Calculated properties

| Formula | Space group | Case | Functional | Remark | Result | lab value |
|---|---|---|---|---|---|---|
| monoclinic yttrium orthoniobate | No. 13 | - | r2SCAN meta-GGA | - | theoretical band gap 3.86 eV | YNbO4 (C2/c): optical gap = 4.4 eV (at an unstated temperature, from Tauc plots of transmittance, on a single crystal) |
| monoclinic Ni4 V1 Zr1 | No. 12 | (100) surface plane, 11.7 Å thick film | DFT (PBEsol) | - | density of states within about 0.2 eV of the Fermi level 0.794 states/eV per atom | - |
| copper | - | (110) thin film, approximately 9 Å thick, with Ni on the outermost Cu sites | r2SCAN meta-GGA | doubtful | density of states within about 0.2 eV of the Fermi level 0.847 states/eV per atom | - |
| monoclinic Be2 Na2 O3 | No. 14 | (001) surface plane, 4.9 Å thick film | HSE06@PBE | - | electron affinity 1.53 eV | - |
| diamond (carbon) | - | (111) surface plane, d_slab = 4.1 Å, hydrogen termination | PBEsol+D3 | - | ionization potential 4.02 eV | - |
| TiGeO4 | I41/a | (001) surface, 7.7 Å film | DFT-LDA | - | ionization potential 7.77 eV | - |
| PbHfO3 | Pbam | Al substituting for Pb (4-fold site), 1 in 8 | r²SCAN+rVV10 | - | theoretical widest gap near the Fermi level 3.200 eV; theoretical gap between filled and empty levels 0.000 eV | undoped PbHfO3 (perovskite, Pbam): band gap = 3.4 eV (optical measurement) |
| hexagonal cadmium monosulfide | - | (101̄0) surface plane, 3.6 Å thick film | HSE06@PBE | - | electron affinity 3.53 eV | CdS (P63mc): electron affinity = 4.6 eV |
| rhombohedral Al1 In1 P1 Sb1 | No. 160 | (112̄0) surface plane, 6.4 Å thick film | revPBE | doubtful: it includes the strain energy of another functional's geometry | surface energy 0.31 J/m2 | - |
| VIr3 | I4/mmm | neutral Ir vacancy (site 1 of 2), 32-atom cell | r2SCAN meta-GGA | - | mean outward shift of the defect site's first shell of neighbours -0.030 Å; largest shift of a host atom 0.059 Å | - |
| monoclinic S1 Se1 W1 | No. 8 | - | rev-vdW-DF2 | - | theoretical band gap 0.98 eV | S1 Se1 W1 (P3m1): optical gap = 1.89 eV (film, 1 layer, 4 K, reflectance contrast and photoluminescence) |
| clinopyroxene magnesium metagermanate | - | (001) surface plane, 5.1 Å thick film | DFT-LDA | doubtful: the cells may differ in a second way, such as a distortion that only some of them made, so their differences needn't come from the stated change | electron affinity 4.00 eV | - |
| NiGe | - | (001) film, about 12 Å thick, with Si for the outermost Ge | DFT (PBEsol) | - | work function 4.39 eV | - |
| L12 FeCu₃ | - | - | r2SCAN meta-GGA | not the ground state | largest spin moment on one atom 2.914 μB | - |
| SnGeSi4N8 | Pm | neutral Ge-on-Si antisite (site 2 of 4), 28-atom cell | HSE06@PBE | - | theoretical widest gap near the Fermi level 3.976 eV; theoretical gap between filled and empty levels 3.976 eV | - |
| hexagonal Mo1 N2 Nb1 | No. 187 | neutral hydrogen interstitial (Hᵢ), 36-atom supercell | r²SCAN+rVV10 | - | density of states within about 0.4 eV of the Fermi level 0.429 states/eV per atom | - |